TiRu (Pm-3m), on the lattice of HfRu by PBEsol → D(E) averaged from about 0.2 eV below to about 0.2 eV above EF 0.270 states/eV per atom, average electron speed at the Fermi level 6.170 10⁵ m/s, free-carrier plasma energy averaged over all directions 3.991 eV, orientationally averaged ρλ figure of merit 19.31 10⁻¹⁶ Ω m²
MgHgS2 (R3m), -3.6% (0001) biaxial strain, out-of-plane dimension fixed by PET-OMAD-S (machine-learned potential) → E_strain 27.32 meV atom⁻¹, half-trace of the in-plane stress tensor (compression negative) -5.465 GPa
VNbC2 (P4/mmm), with the lattice vectors of TaNbC2 by PET-MAD-S 1.6 (machine-learned potential) → C44 102.9 GPa, ν (Hill average) 0.268, longitudinal sound velocity vl (polycrystalline) 8.004 km/s, S-wave velocity of the polycrystalline material 4.504 km/s, elastic-constant Debye temperature TD 666.7 K
Cu2GaAlO4 (P-3m1) by PBEsol → lowest zone-center optical phonon frequency (negative if imaginary) 60.99 cm^-1, relative permittivity εr (electronic contribution, averaged over directions) 5.787
CrO3 (Ama2) by PBE (remark: doubtful) → reciprocal of the direction-averaged inverse hole effective mass 2.580 m_0
GeSi3 (P-4m2), (100) in-plane biaxial strain of +2% by PBE → V/N 22.0 Å³ per atom
CdZn2O3 (P3m1) by WC → calculated VBM–CBM gap 0.00 eV
InSbTe3 (R3m) by LDA → V/N 30.4 Å³ per atom
Zr10SiAsSb6 (P-31m) by LDA → cell parameter a 8.516 Å, c 5.775 Å, mass per unit volume 7.993 g/cm³, average distance from each atom to its closest neighbor 2.796 Å, distance from zirconium to the closest atom in its first coordination shell 2.656 Å, longest Zr–neighbour distance in the first coordination sphere 3.111 Å
HfSnS2Se2 (P3m1), (0001) in-plane biaxial strain of -1.5% by PBE+D3(BJ) → strain perpendicular to the (0001) plane 0.826 %
Hf3Co4Ni2Si6 (F222), +1% biaxial strain in the (001) plane, other dimensions held by PBEsol → average distance from each atom to its closest neighbor 2.365 Å, distance from silicon to the closest atom in its first coordination shell 2.236 Å, longest Si–neighbour distance in the first coordination sphere 2.336 Å
wurtzite LiF by PET-OMAD-S (machine-learned potential) → C44 23.53 GPa, ν (Hill average) 0.330, longitudinal sound velocity vl (polycrystalline) 6.154 km/s, S-wave velocity of the polycrystalline material 3.103 km/s, elastic-constant Debye temperature TD 481.3 K; vs experiment: LiF (Fm-3m): Poisson's ratio 0.214, Debye temperature 732 K (calorimetric, low-temperature limit); LiF (rock salt, Fm-3m): longitudinal speed of sound 7.144 km/s (295 K, adiabatic, Hill average from single-crystal constants, ultrasonic pulse), transverse speed of sound 4.301 km/s (295 K, adiabatic, Hill average from single-crystal constants, ultrasonic pulse)